Simulation summary

- rhombohedral Cr₄B₁₁ [R3m]: DFT-PBE calculated band gap 0.00 eV
- Sn2B2O3Te2 [P3]: DFT-HSE06 calculated band gap 0.59 eV
- Sn2P2Se6 [P21/c]: DFT-HSE06 calculated band gap 1.89 eV; vs observed: band gap = 1.73 eV (single crystal)
- cubic perovskite TlCdF₃: DFT-HSE06 calculated band gap 5.45 eV
- orthorhombic Zn₃As₂ [Aea2]: HSE06 with spin-orbit coupling calculated band gap 0.44 eV; vs observed: Zn3As2 (phase not stated): band gap = 0.9 eV
- wurtzite-stannite Cu₂MgSiS₄: DFT-HSE06 calculated band gap 3.07 eV; vs observed: band gap = 3.2 eV (powder, UV/Vis/NIR diffuse reflectance)
- ZnIn2SnN4 [I-42m]: DFT-HSE06 calculated band gap 0.80 eV
- orthorhombic Tl₃SbTeSe₂ [P2₁2₁2₁]: DFT-HSE06 calculated band gap 1.33 eV
- tetragonal CsMoBr₃ [I4/mcm]: r2SCAN+U+rVV10 calculated band gap 0.13 eV
- orthorhombic CsLaSn [Pnma]: DFT-r2SCAN calculated band gap 0.81 eV
- Lu2Zr3O9 [P1]: DFT-r2SCAN calculated band gap 4.51 eV
- hexagonal Cr₂VS₃ [P6₃/mcm]: DFT-r2SCAN calculated band gap 0.00 eV
- orthorhombic LiSb₃O₄Br₂ [Amm2]: DFT-HSE06 calculated band gap 2.50 eV
- orthorhombic TlBaAsO₄ [P2₁2₁2₁]: HSEsol calculated band gap 4.82 eV
- tetragonal BiNbO₄ [I4₁/a]: evGW0 calculated band gap 4.35 eV; vs observed: BiNbO4 (phase not stated): band gap = 3.5 eV
- tetragonal RaBa₂Br₆ [I4/mmm]: DFT-HSE06 calculated band gap 5.67 eV
- tetragonal Cs₂MgSiTe₄ [I4̄2m], start: r²SCAN: GW (G₀W₀@r2SCAN) calculated band gap 2.96 eV
- cubic Sr₂PdTl [Fm3̄m]: DFT-PBE calculated band gap 0.00 eV
- cubic BaF₂, start: HSE06: GW (G₀W₀@HSE06) calculated band gap 11.04 eV; vs observed: band gap = 10.5 eV
- trigonal Cu₂MgO₂ [P3̄m1]: DFT-PBE calculated band gap 0.00 eV
- monoclinic SiONH [Cc]: DFT-HSE06 calculated band gap 6.51 eV
- tetragonal Cs₂BiInBr₆ [I4/m]: DFT-HSE06 calculated band gap 1.41 eV
- B4S6Cl4 [P1]: r2SCAN+D4 calculated band gap 2.80 eV
- Bi4IrI3 [C2/m]: DFT-HSE06 calculated band gap 0.52 eV